Simulation summary

formula & symmetry & case & functional & result & lab value \\
\hline
CdO5Zn4 & Cm, #8 & +0.8% equibiaxial strain in (001) & PBEsol & lattice constant a 11.01 Å; lattice constant b 3.303 Å; c-axis lattice parameter 8.072 Å; crystallographic density Dx 5.956 g cm⁻³; mean NN distance 1.994 Å; shortest Zn–neighbor distance in the first coordination shell 1.961 Å & - \\
Cd5MgSe3Te3 & P3m1, #156 & -0.5% uniaxial deformation along [0001] & PBEsol & lattice constant a 4.449 Å; c-axis lattice parameter 21.65 Å; crystallographic density Dx 5.398 g cm⁻³; mean NN distance 2.693 Å; shortest Se–neighbor distance in the first coordination shell 2.628 Å; first-shell Se bond distance (max.) 2.681 Å & - \\
BiMnMoO6 & C2 & - & PBE+U & lattice constant a 16.40 Å; lattice constant b 5.509 Å; c-axis lattice parameter 5.554 Å; cell angle beta (conventional cell) 96.20 degrees & - \\
Ge4SSe2Te & Pm, #6 & - & rev-vdW-DF2 & lattice constant a 4.439 Å; lattice constant b 3.920 Å; c-axis lattice parameter 11.09 Å; crystallographic density Dx 5.234 g cm⁻³; mean NN distance 2.558 Å; cell angle beta (conventional cell) 90.53 degrees & - \\
4H-CSi & P63mc, #186 & -0.8% uniaxial deformation along [0001] & PBEsol & lattice constant a 3.082 Å; c-axis lattice parameter 10.00 Å; crystallographic density Dx 3.237 g cm⁻³; mean NN distance 1.882 Å; shortest C–neighbor distance in the first coordination shell 1.880 Å; first-shell C bond distance (max.) 1.885 Å & unstrained CSi (4-layer polytype, P63mc): density = 3.2 g/cm³ (ceramic, sintered, mixed 4H/6H, powder with 1.69 wt% O); unstrained CSi (4H, P63mc): a = 3.08 Å (may contain about 1 at% Al, X-ray diffraction) \\
BiSbSeTe2 & R3m, #160 & - & PBE+D3(BJ) & lattice constant a 4.243 Å; c-axis lattice parameter 29.56 Å; crystallographic density Dx 7.187 g cm⁻³; mean NN distance 3.017 Å & - \\
Ag2Si2Sr & I4/mmm, #139 & +1% equibiaxial strain in (001) & PBEsol & lattice constant a 4.383 Å; c-axis lattice parameter 10.28 Å; crystallographic density Dx 6.046 g cm⁻³; mean NN distance 2.638 Å; shortest Sr–neighbor distance in the first coordination shell 3.312 Å; first-shell Sr bond distance (max.) 3.377 Å & unstrained Ag2Si2Sr (ThCr2Si2 type, I4/mmm): density = 5.94 g/cm³ (X-ray density, X-ray diffraction); unstrained Ag2Si2Sr (I4/mmm): a = 4.38, c = 10.48 Å (diffraction) \\
Co2NiSi6 & I4/mmm, #139 & - & PBEsol & lattice constant a 3.764 Å; c-axis lattice parameter 15.99 Å; crystallographic density Dx 5.058 g cm⁻³; mean NN distance 2.293 Å & - \\